With PBE+D3(BJ), we obtain for PtNiO4 (C2/m) a volume per atom of 11 Å^3/atom.
In the lab, unstrained CdS (F-43m) shows a volume of 24.81 Å³/atom (diffraction). Calculations on hawleyite (CdS) (uniaxial strain ∥ [001]: -1.5%) with r2SCAN yield a volume per atom of 25 Å^3/atom.
When Ge (Fd-3m) at ambient pressure is measured, the volume is 22.64 Å³/atom (298 K, diffraction). With PBE+D3(BJ), we obtain for Ge (R-3) (under 8 GPa) a volume per atom of 19 Å^3/atom.
Calculations on AuCu3Sn4 (C2/m) ((001) biaxial strain, ε = +0.8%) with PBEsol yield a volume per atom of 20 Å^3/atom.
Calculations on NbP (I41md) (-2% uniaxial strain along [110]) with PBEsol yield a volume per atom of 15 Å^3/atom.
With MACE-MPA-0 (machine-learned potential), we obtain for HfTiB4 (P6/mmm) (uniaxial strain ∥ [0001]: +2.4%) a volume per atom of 9 Å^3/atom.
With PBE+D3(BJ), we obtain for HfVS4 (P-6m2) (+0.8% biaxial strain in the (0001) plane) a volume per atom of 19 Å^3/atom.
When InTaO4 (P2/c) is measured, the volume is 11.98 Å³/atom (diffraction). Calculations on InTaO4 (I4_1/amd) with PET-OMAD-S (machine-learned potential) yield a volume per atom of 12 Å^3/atom.